Benchmark for Ce3Pt3Bi4 (I-43d)

Lattice constant a: calculated: PBEsol 9.908 Å | lab: 10.051 Å (cubic Y3Sb4Au3 type, XRD)
Band gap: calculated: HSE06 0.00 eV; r²SCAN 0.00 eV; r2SCAN+rVV10 0.00 eV | lab: 0.01 eV (cubic Y3Au3Sb4 type, small hybridization gap, from transport, activation-type resistivity); 0.01 eV (single crystal, transport gap, twice the activation energy, fitted above about 50 K, resistivity and Hall effect)